{"formula": "LaInPo2", "sg": "Amm2", "case": "(110) surface, 9.7 Å film", "xc": "HISS+SOC", "calculated E_g^dir [eV]": 0.868}
{"formula": "Cs2LaAgI6", "case": "(10-10) film, approximately 7 Å thick, with Cl on the outermost I sites", "xc": "HSE06 hybrid DFT", "calculated E_g^dir [eV]": 3.815}
{"formula": "CaHSBr", "sg": "P63mc", "case": "(11-20) surface, 6.5 Å film", "xc": "DFT-LDA", "calculated E_g^dir [eV]": 3.611}
{"formula": "tetragonal MgCN2(110)", "sg": "I-42d", "case": "6.3 Å thick film", "xc": "HISS", "calculated E_g^dir [eV]": 6.290}
{"formula": "orthorhombic Sc2Te3(001)", "sg": "Fddd", "case": "6.1 Å thick film", "xc": "DFT-LDA", "calculated E_g^dir [eV]": 0.584}
{"formula": "K2Li2SnTe4", "case": "(110) film, thickness t ≈ 9 Å (ordered-cell indices)", "xc": "N12-SX", "calculated E_g^dir [eV]": 2.222}
{"formula": "CsBr2", "sg": "I4/mmm", "case": "(110) surface, 3.4 Å film", "xc": "HSE06 hybrid DFT", "calculated E_g^dir [eV]": 3.440}
{"formula": "tetragonal Rb2CaCl2I2(100)", "sg": "I4/mmm", "case": "10.6 Å thick film", "xc": "HSE06 hybrid DFT", "calculated E_g^dir [eV]": 4.761}
{"formula": "orthorhombic YAlN2", "sg": "Pna21", "xc": "HSE06 hybrid DFT", "calculated E_g^dir [eV]": 3.614}
{"formula": "rhombohedral CsInBr3(10-10)", "sg": "R-3", "case": "9.4 Å thick film", "xc": "HISS", "calculated E_g^dir [eV]": 2.199}
{"formula": "CsRbPdSe2", "sg": "Imm2", "xc": "HSE06 hybrid DFT", "calculated E_g^dir [eV]": 2.432}
{"formula": "orthorhombic TeSe(001)", "sg": "P212121", "case": "5.6 Å thick film", "experimental value": "bulk Se0.5Te0.5 (alloy, P3121): optical gap 0.75 eV (approximate, nominal composition, optical absorption)", "xc": "HSE06 hybrid DFT", "calculated E_g^dir [eV]": 1.568}
{"formula": "half-Heusler ThRhSb(110)", "case": "4.7 Å thick film", "xc": "HSE06 hybrid DFT", "calculated E_g^dir [eV]": 1.135}
{"formula": "hexagonal Li3As", "sg": "P63/mmc", "xc": "GW (G₀W₀@r2SCAN)", "calculated E_g^dir [eV]": 2.852}
{"formula": "orthorhombic RbVO3(010)", "sg": "Pbcm", "case": "22.6 Å thick film", "experimental value": "bulk RbVO3 (Pbcm): band gap 3.1 eV (powder, 295 K, diffuse reflectance)", "xc": "DFT (PBEsol)", "calculated E_g^dir [eV]": 2.798}
{"formula": "monoclinic Y2LuScO6(010)", "sg": "P21/c", "case": "5.5 Å thick film", "xc": "HISS", "calculated E_g^dir [eV]": 5.207}
{"formula": "rhombohedral Cu2TeBr6", "sg": "R-3", "case": "sheet, 2-layer", "xc": "HISS", "calculated E_g^dir [eV]": 2.993, "hole effective mass m_h* harmonically averaged over directions [mₑ]": 2.342}
{"formula": "tetragonal Fr2PtH2(100)", "sg": "I4/mmm", "case": "4.4 Å thick film", "xc": "HSE06 hybrid DFT", "calculated E_g^dir [eV]": 2.292}
{"formula": "orthorhombic Ga2AlSb3", "sg": "Cmc21", "xc": "TASK", "calculated E_g^dir [eV]": 1.188}
{"formula": "HfSnS3Se", "sg": "Imm2", "case": "(110) surface, 5.2 Å film", "xc": "TASK", "calculated E_g^dir [eV]": 1.904}
{"formula": "Li2PdBr6", "sg": "P-31m", "case": "sheet, 2 layers", "xc": "vdW-DF2", "calculated E_g^dir [eV]": 0.873}
{"formula": "CaO3", "sg": "Aea2", "xc": "HSE06 hybrid DFT", "calculated E_g^dir [eV]": 4.774}
{"formula": "monoclinic In5P4Sb(010)", "sg": "Cm", "case": "6.4 Å thick film", "xc": "r2SCAN+D3(BJ)-ATM", "calculated E_g^dir [eV]": 1.130}
{"formula": "orthorhombic Cu2GeSSe2(100)", "sg": "Cmc21", "case": "17.3 Å thick film", "xc": "HSEsol+SOC", "calculated E_g^dir [eV]": 1.282}
{"formula": "orthorhombic KNaPdS2(010)", "sg": "Cmc21", "case": "22.0 Å thick film", "xc": "r2SCAN-L", "calculated E_g^dir [eV]": 0.756}
{"formula": "monoclinic Cu2TeSe3(010)", "sg": "Cc", "case": "11.4 Å thick film", "xc": "DFT (PBEsol)", "calculated E_g^dir [eV]": 0.504}
{"formula": "AlBiO4", "sg": "Cmmm", "xc": "HSE06 hybrid DFT", "calculated E_g^dir [eV]": 1.465}
{"formula": "trigonal CdZn2S2Te(11-20)", "sg": "P3m1", "case": "4.1 Å thick film", "xc": "HISS", "calculated E_g^dir [eV]": 3.650}
{"formula": "rhombohedral MgNiO3(0001)", "sg": "R-3", "case": "18.0 Å thick film", "xc": "HISS", "remark": "doubtful: the cell may not be fully relaxed", "calculated E_g^dir [eV]": 3.340}
{"formula": "monoclinic Y3Sc2AlN6(010)", "sg": "C2/m", "case": "9.8 Å thick film", "xc": "HISS", "calculated E_g^dir [eV]": 2.225}
{"formula": "Li2ZrF6", "sg": "P-31m", "case": "(10-11) surface, 6.3 Å film", "xc": "HISS", "calculated E_g^dir [eV]": 10.21}
{"formula": "tetragonal ZrTiO4", "sg": "I41md", "experimental value": "ZrTiO4 (alloy, Pbcn): band gap 3.65 eV (diffuse reflectance at room temperature)", "xc": "HSEsol", "calculated E_g^dir [eV]": 4.111}